Computed values

With PET-MAD-S 1.6 (machine-learned potential), we obtain for TaNbGe in Fmmm, orthorhombic an atomic volume of 16.8 Å³ per atom. With r²SCAN, we obtain for FeSi-type CoGe an E<sub>form</sub> of -0.03 eV atom⁻¹. With PET-OMAD-S (machine-learned potential), we obtain for Ga<sub>4</sub>AlN<sub>5</sub> in R3m, rhombohedral a bulk modulus B<sub>0</sub> of 183 GPa. Calculations on Ba<sub>2</sub>SrS<sub>3</sub> in Immm, orthorhombic with GGA-PBEsol yield a v<sub>t</sub> (polycrystal) of 2.576 km/s and a Debye temperature derived from elastic moduli of 274.1 K. With GGA-PBEsol, we obtain for TiW<sub>3</sub> in Cmcm, orthorhombic an electron-phonon coupling strength λ of 0.436 and an electron MFP at 300 K of 8.650 nm. Calculations on Al6As5N in P31m with GGA-PBEsol yield a m<sub>h</sub>* (harmonic average over directions) of 0.299 m_0, a Voigt–Reuss–Hill shear modulus of 43.07 GPa, a VRH Young's modulus of 110.4 GPa, a maximum zone-centre vibrational frequency of the computational cell of 590.3 cm-1, a ΔH<sub>mix</sub> relative to AlN (P63mc) and AlAs (P63mc) of 92.08 meV/atom and a ν (Hill average) of 0.282. With PET-OMAD-S (machine-learned potential), we obtain for Sn<sub>3</sub>PbGe<sub>2</sub>Si<sub>2</sub> in C2, monoclinic a Voigt–Reuss–Hill shear modulus of 23.23 GPa, a VRH Young's modulus of 60.58 GPa, a maximum zone-centre vibrational frequency of the computational cell of 346.6 cm-1, a ΔH<sub>mix</sub> relative to Sn<sub>2</sub>GeSi (I212121) and Pb<sub>2</sub>GeSi (I212121) of -0.182 meV/atom, a ν (Hill average) of 0.304 and a longitudinal wave speed c<sub>L</sub> in a polycrystal of 3.818 km/s. With GGA-PBEsol, we obtain for NaK2AgO2 in I4/mmm a bulk modulus B<sub>0</sub> of 35 GPa. As measured, Ba5Ta4O15 (P-3m1) has a volume of 14.23 Å³/atom (diffraction). With GGA-PBEsol, we obtain for Ba5Ta4O15 in P-3m1 an atomic volume of 14.1 Å³ per atom. Calculations on LuNiAs in P6<sub>3</sub>/mmc, hexagonal with HSE (remark: doubtful) yield a N(E) within ~0.2 eV of E<sub>F</sub> of 0.253 states/eV per atom. Calculations on LaTeO3F in P-1 (+1% uniaxial strain along [100]) with GGA-PBEsol yield a lowest zone-centre optic mode frequency (negative when imaginary) of 34.93 cm-1, an average high-frequency dielectric constant of 3.310 and a directionally averaged long-wavelength refractive index of 1.819. With GGA-PBEsol, we obtain for AgZnAsO<sub>4</sub> in I-4, tetragonal a calculated E<sub>g</sub>^dir of 1.235 eV.